Calculated properties

crystal	space group	system	theory	remark	computed band gap E_g [eV]	expt.
Ag2BC2	I4/mmm	-	optB88-vdW	-	0.00	-
trigonal Al2 In4 P3 Sb3	P3m1	-	sX-LDA	-	0.00	-
hexagonal Al1 C1 Lu1 O1	P6₃mc	-	SCAN	-	1.63	-
trigonal C1 Ge4 Sn3	P3m1	uniaxial strain ε = -1% along [0001]	HSE03	-	0.00	-
MgZnO2	P3m1	+4.5% uniaxial strain along [0001]	r2SCAN	-	2.19	MgZnO2 (alloy, P63mc): band gap 4.5 eV (film)
trigonal ordered Mg₀.₂₅Hg₀.₅Zn₀.₂₅Te	P3m1	strained +3.38% in shear between [112̄0] and [0001]	evGW0@r²SCAN	-	0.88	-
tetragonal As1 Ga4 N2 P1	I4̄	-	HSE06	-	1.91	-
orthorhombic Cd1 Cs2 S2	Ibam	biaxially strained by +1.6% in the (010) plane, cell otherwise fixed	LDA	-	2.10	-
RbBrF2	P63/mmc	+1% biaxial strain in the (0001) plane	AM05	-	2.67	-
SrTaNO2	P4mm	-	HSE06	-	2.65	SrTaNO2 (tetragonal perovskite, I4/mcm): band gap 2.1 eV (powder, diffuse reflectance)
monoclinic Ca1 La2 Ni2	P2/m	-	LDA	-	0.00	-
K2NiF4-type Ca₂SiO₄	-	+1% (100) biaxial strain	HSE06	-	6.10	-
rhombohedral Co1 Ni3	R3̄m	+1.6% (0001) biaxial strain	MS-PBEl	-	0.00	-
monoclinic ordered Mg₀.₄Cd₀.₄Hg₀.₂Se₀.₂Te₀.₈	Cm	-3% (010) biaxial strain	LDA	-	0.53	-
BaZnAlSi2	I-4m2	-	PBEsol	-	0.00	-
Au3Sn6BiSb2	C2/m	-1.5% uniaxial strain along [001]	r²SCAN+SOC	-	0.00	-
SiGe	Pmma	+4.5% biaxial strain in the (010) plane	revM11	doubtful: the step to a band edge, which was taken from another method's bands, may not hold here	3.86	Si0.5Ge0.5 (alloy, amorphous): optical gap 1.45 eV (film, hydrogenated a-Si,Ge:H, about 50 at.% Ge, glow discharge, Tauc plot)
ZnIrF6	R-3	-	LDA	-	0.00	-
SiH4	C2/c	at 8 GPa	r²SCAN+rVV10	-	4.29	-
α-PbO	-	+1.5% (110) biaxial strain	B3PW91	-	2.47	unstrained PbO (P4/nmm): band gap 1.94 eV (300 K, optical absorption)
NaLiSrBr4	Cm	-	optB88-vdW	-	4.44	-
tetragonal Ga1 Mg1 Ni2	P4/mmm	-	HSE06	-	0.00	-
monoclinic Bi1 O4 Sc1	C2/c	same cell size and shape as YBiO₄	HSE06	-	2.19	-
monoclinic ordered RbBeBr₂.₅Cl₀.₅	Cm	-	DD-RSH-CAM	-	7.48	-